How well do first-principles methods describe Mg4Ir7As6 (Im-3m)?

Volume: experiment: 15.53 Å³/atom (diffraction) | calculated: DFT-PBE 16.1 Å³/atom; DFT (r2SCAN) 15.72 Å³/atom